Calculated properties

Compound & Space group & Case & Functional & Calculated E$_{gap}$ [eV] & measured \\
\hline
tetragonal BiNaK2F6 & P4/mmm & at 6 gigapascals & HSE06@PBE & 4.27 & - \\
InAlN2 & P3m1 & +1.5% uniaxial strain along [0001] & GW (G₀W₀@PBE) & 1.21 & Al0.5In0.5N (alloy, wurtzite, P63mc): optical gap 2.56 eV (film, sputtered on sapphire, degenerate n-type 10^20-10^21 cm-3, Burstein-Moss shifted) \\
ordered NiGe$_{0.25}$Si$_{0.75}$ & R3, #146 & +2.4% axial strain along [1$\bar{1}$00] at fixed cross-section & PBE & 0.00 & - \\
InAsO4 & P3121 & on the lattice of InPO4 & MS2 & 2.64 & - \\
ordered GeTe$_{0.5}$Se$_{0.5}$ & Pmc2$_1$, #26 & -2.4% [100] uniaxial strain & B3PW91 & 1.16 & - \\
ZrSn3S8 & - & sheet & LDA & 0.69 & - \\
Ga2AsBi & P-4m2 & -0.75% biaxial strain in the (110) plane & r2SCAN & 0.00 & - \\
cubic perovskite calcium titanium trioxide & - & - & HSE06 & 3.38 & CaTiO3 (Pnma): band gap 3.6 eV (approximate) \\
SnSiO4 & Cmmm & - & GW (G₀W₀@PBE) & 4.06 & - \\
ordered In$_{0.75}$Ga$_{0.25}$Te$_{0.5}$Se$_{0.5}$ & - & 2D sheet, -1% in-plane uniaxial strain perpendicular to the shortest lattice vector & HSE06 & 2.10 & - \\
Li$_4$H$_3$O$_3$Br & P2$_1$/m, #11 & - & PW91 & 4.63 & - \\
BaBrI & P3m1, #156 & - & GW (G₀W₀@LDA) & 5.72 & BaBrI (Pnma): optical gap 5.3 eV (78 K) \\
ZrHfO4 & P-4m2 & on the lattice of ZrTiO4 & GW (G₀W₀@PBE) & 6.04 & - \\
HfPtS$_4$ & P2/m, #10 & - & PBEsol & 0.58 & - \\
ordered PbS$_{0.5}$Te$_{0.5}$ & P4/nmm, #129 & under 3 GPa & LDA & 0.18 & - \\
zinc(II) sulfate & F$\bar{4}$3m, #216 & - & HSE06@PBE & 6.20 & - \\
Li$_2$AgP & P6$_3$/mmc, #194 & under 1.5 GPa & r2SCAN & 0.00 & - \\
ordered Mg$_{0.5}$Zn$_{0.5}$O & R$\bar{3}$m, #166 & biaxial ε$_∥$ = +1%, (0001) plane & PBE & 2.33 & Mg0.5Zn0.5O (alloy, P63mc): band gap 4.5 eV (film) \\
rock-salt GaP & Fm-3m & - & PBEsol & 0.00 & GaP (zincblende, F-43m): band gap 2.27 eV (300 K) \\
ZrPtS$_4$ & P2/m, #10 & - & HSE06 & 1.26 & - \\
TiBiAl$_2$O$_6$ & P4/mmm, #123 & - & PBE & 0.00 & - \\
t-hafnium(IV) oxide & - & biaxial ε$_∥$ = +0.75%, (001) plane & r2SCAN & 4.71 & unstrained HfO2 (phase not stated): band gap 5.8 eV (approximate value) \\
boron monophosphide & Fmm2, #42 & - & rVV10 & 0.16 & BP (zinc blende, F-43m): band gap 2.0 eV \\
InGaAlAs$_3$ & P3m1, #156 & in the unit cell of InGaAlP$_3$ & HSE06@PBE & 1.32 & - \\
α-quartz SiO2 & P3221 & +1% biaxial strain in the (0001) plane & PBE & 5.81 & unstrained SiO2 (P3221): optical gap 9.65 eV (low-loss EELS onset) \\
NaMgAs & P4/nmm, #129 & -1.5% [100] uniaxial strain & PBEsol+SOC & 0.91 & - \\
CaHgF$_4$ & Cmmm, #65 & - & PBE0 & 5.24 & - \\
TiVCSn & P3m1, #156 & under 12 GPa & PBEsol & 0.00 & - \\
Cd$_4$SiS$_6$ & Cc, #9 & - & HSE06+D3(BJ) & 2.69 & band gap 2.75 eV (monoclinic) \\
Se$_5$O & C2, #5 & - & PBE+D3(BJ) & 0.59 & - \\
NaAs & P4/mmm, #123 & in the unit cell of NaSb & LDA+SOC & 0.00 & - \\
BiSbSTe$_2$ & R3m, #160 & - & PBE0@PBE & 1.13 & - \\